First-principles data

According to LDA, a sheet of MoSTe (Cm) (3 layers) has an electron band mass of 0.81 m₀.
According to PBEsol, Si4GeC3 (P1) has an avg. distance from C to its 4 NNs of 1.895 angstrom.
At the PBE level, TiGeSi2N4O2 (P1) shows a bulk modulus B0 of 101 GPa.
At the PET-MAD-S 1.6 (machine-learned potential) level, SrCa2F6 (I4/mmm) shows a shear modulus (VRH average) of 40.58 GPa, an isotropic Young's modulus in the Voigt–Reuss–Hill (VRH) scheme of 104.4 GPa, a second-order elastic constant C11 of 131.1 GPa, a second-order elastic constant C12 of 62.61 GPa, a second-order elastic constant C13 of 47.37 GPa and a second-order elastic constant C33 of 155.3 GPa.
At the PBE level, the (0001) surface of hcp Ni (P63/mmc) (12.3 Å film) shows an E_vac − EF of 5.07 eV. Experimentally, Ni (fcc, Fm-3m) has a work function of 5 eV (photoelectric).
According to HSE06@PBE, the wurtzite ZnSe (10-10) surface (13.8-Å-thick slab) has a calculated direct band gap of 2.687 eV. As measured, bulk ZnSe (wurtzite, P63mc) has a band gap of 2.8 eV (300 K, direct).
According to PBEsol, the ScBSe3 (100) surface (I-4m2) (3.6-Å-thick slab) has a calculated direct band gap of 0.445 eV.
According to GW (G0W0@PBE), SnSiGe2O8 (P-1) has a calculated band-gap energy of 3.92 eV.
According to rev-vdW-DF2, a free-standing 2D crystal of FeBiSbTe4 (R3m) (2-layer stack) has an E_vac − EF of 4.60 eV.
According to PBE+D3(BJ), HfZrTi2Se8 (P2/m) has an a-axis length of 6.252 angstrom, a b-axis lattice constant of 3.609 angstrom and a cell parameter along the c axis of 11.88 angstrom.
At the HSE06 level, a free-standing 2D crystal of TaVO5 (P2_1/m) (1 layer thick) shows an E_vac − E_VBM of 9.71 eV.
According to r²SCAN+rVV10, a free-standing 2D crystal of WSeTe (P6_3mc) (3-layer stack) (remark: doubtful) has an E_vac − E_VBM of 5.54 eV.
At the SCAN level, the (100) surface of BaH2 (Pnma) (9.9 Å film) shows an E_vac − E_VBM of 4.97 eV.
According to PBEsol, InAl2P2As (P3m1) has an a-axis length of 4.003 angstrom and a cell parameter along the c axis of 9.865 angstrom.
At the optB88-vdW level, the cubic InN (110) surface (8.8-Å-thick slab) (remark: doubtful: it includes the strain energy of another functional's geometry) shows an E_surf of 1.59 J/m^2.
At the HSE06@PBE level, the Ga2AlN3 (010) surface (Imm2) (19.1-Å-thick slab) shows an E_vac − E_VBM of 6.78 eV.
At the PBEsol level, the CaCoNiP2 (100) surface (I-4m2) (3.8-Å-thick slab) shows an E_surf of 1.39 J/m^2.
At the PBEsol level, the (100) surface of C49 TiSi2 (Cmcm) (3.5 Å film) shows an E_surf of 2.36 J/m^2.
At the rev-vdW-DF2 level, substitutional tin on the germanium site in B20-type RhGe (1/16 substitution) (remark: doubtful: it includes the strain energy of another functional's geometry) shows a substitutional energy of 0.21 eV.
According to PBEsol, the (10-10) surface of wurtzite GaP (P63mc) (16.6 Å film) has an electron affinity (EA) of 3.90 eV. Measurements on GaP (F-43m) find an electron affinity of 4 eV (300 K).
At the MS2 level, substitutional carbon on the nitrogen site (site 3 of 4) in GeSi2N4 (R3m) (1/16 substitution) (remark: doubtful) shows a net spin magnetic moment per cell of 0.375 μB and a max. atomic spin moment ms of 0.125 μB.
At the LDA level, the (110) surface of rock-salt CsCl (Fm-3m) (4.9 Å film) shows a calculated band-gap energy of 4.44 eV. In the lab, bulk CsCl (Pm-3m) shows a band gap of 8.3 eV.
At the PET-OMat-S+D3(BJ) (machine-learned potential) level, a free-standing 2D crystal of beta-GaS (P6_3/mmc) (1 layer thick) shows a formation energy per atom of -0.67 eV atom⁻¹.
At the PBE level, a neutral boron vacancy in a sheet of BP (32-atom simulation cell, P-rich chemical potentials) shows a formation enthalpy of 4.15 eV.
According to HSE06, chalcopyrite CuInSe2 (I-42d) has a calculated band-gap energy of 0.77 eV. In the lab, it shows a band gap of 1.0 eV (chalcopyrite, 298 K).
At the PBE level, the (311) surface of cubic SrF2 (Fm-3m) (8.8 Å film) shows a calculated band-gap energy of 5.06 eV.
According to PBE+D3(BJ), In2SeS (Cm) has an average volume per atom of 27.5 Å³/atom.
At the PBEsol level, fcc La shows a bulk modulus B0 of 27 GPa. Experimentally, La (Fm-3m) has a bulk modulus of 23.1 GPa (fcc).
At the r2SCAN level, the C16 Zr2Ni (101) surface (8.2-Å-thick slab) shows an E_vac − EF of 3.51 eV.
According to PBE+D3(BJ), a free-standing 2D crystal of WMoSSe3 (Cm) (1 layer thick) has a formation energy per atom of -0.60 eV atom⁻¹.
According to LDA, a neutral native silicon interstitial in NiSi3P4 (I-42m) (32-atom supercell, elemental reference states) has a formation enthalpy of 3.05 eV.
According to LDA, a free-standing 2D crystal of Sb2S3 (Pnma) (2-layer stack) has a calculated band-gap energy of 1.08 eV. Experimentally, bulk Sb2S3 (Pnma) has a band gap of 1.68 eV.